## DyAlO₃ (Pnma)
HSE06 results
remark: 4f moments left out
net magnetic moment μ: 0.00 μB per atom

## FeIr₃ (Pm3̄m)
r²SCAN results
volume: 13.8 A^3/atom

## KNa(NO₃)₂ (R3̄)
Slack's formula on r²SCAN's elastic constants results
κ_lat at room temperature from Slack's equation: 0.4 W m-1 K-1

## Sr2PtO3 (Immm)
HSE06 results
computed band-gap energy: 2.10 eV

## CsTaCl6 (C2/c)
r²SCAN+rVV10 results
D_calc: 3.88 g/cm³
decomposition energy (negative if stable): -90 meV per atom
cohesive energy: 4.05 eV/atom

## TlCo₂RuO₆ (P312)
r²SCAN results
D_calc: 6.11 g/cm³
cohesive energy: 4.64 eV/atom

## argyrodite Li₆O(PO₄)Cl
the RPA on the volume (on PBEsol's orbitals) results
RPA equilibrium volume: 10.67 A^3/atom

## V₅C₄P (P6̄m2)
GGA-PBE results
volume: 9.8 A^3/atom

## Cs₂SeO₃ (Pnma)
r²SCAN results
computed band-gap energy: 4.67 eV

## BePO₂F₃ (I2₁2₁2₁)
GGA-PBE results
net magnetic moment μ: 0.00 μB per atom

## NaPdPS₄ (I4/mcm)
r²SCAN+rVV10 results
volume: 22.9 A^3/atom
observed: volume 23.33 Å³/atom (diffraction)

## CaBiO₂I (Cmcm)
r²SCANh results
formation energy from the elements: -1.99 eV/atom

## Cd₂As₃I (C2/c)
GGA-PBE results
net magnetic moment μ: 0.00 μB per atom

## Cr₂NbWO₈ (Cmmm)
r²SCAN results
D_calc: 6.60 g/cm³
cohesive energy: 6.17 eV/atom
electronic density of states at the Fermi level N(EF): 0.17 per eV per atom

## KTaV₂O₈ (R3̄), spin-paired calculation
r²SCAN results
formation energy from the elements: -2.70 eV/atom

## orthorhombic InVO₄, temperature: 800
PET-MAD corrected by r²SCAN, by classical dynamics results
mean linear thermal expansivity α in the range 300–800 K: 7.9 ppm/K

## Cs2CoVF6 (Pmma)
r²SCAN results
net magnetic moment μ: 0.00 μB per atom

## Ca₂(CN₂)Te (P2/m)
r²SCAN+rVV10 results
volume: 19.9 A^3/atom

## V₂B₂N (R3̄m)
GGA-PBE results
net magnetic moment μ: 0.00 μB per atom

## Ta3VOs2Ge3 (Amm2)
r²SCAN results
computed band-gap energy: 0.00 eV

## HSi₃O₅F (Pm)
GGA-PBE results
volume: 23.6 A^3/atom

## Mn₅Se₆ (R3̄m)
HSE06 results
computed band-gap energy: 0.00 eV

## Ba₂LaInSe₅ (Cmc2₁)
r²SCAN+rVV10 results
volume: 30.9 A^3/atom

## Ti₂TaO₆Br (Cmcm)
r²SCAN+rVV10 results
D_calc: 5.49 g/cm³
decomposition energy (negative if stable): 17 meV per atom
cohesive energy: 6.70 eV/atom